Calculated properties

At the MACE-MPA-0 (machine-learned potential) level, CsSbP2O8 (P-3) shows an atomic volume of 16.3 Å³ per atom. In experiments on it, the volume is 15.50 Å³/atom (293 K, diffraction). According to GFN1-xTB (tight binding), gallium monophosphide (GaP) has an atomic volume of 22.5 Å³ per atom. Experiment gives GaP (F-43m) a volume of 20.24 Å³/atom (diffraction).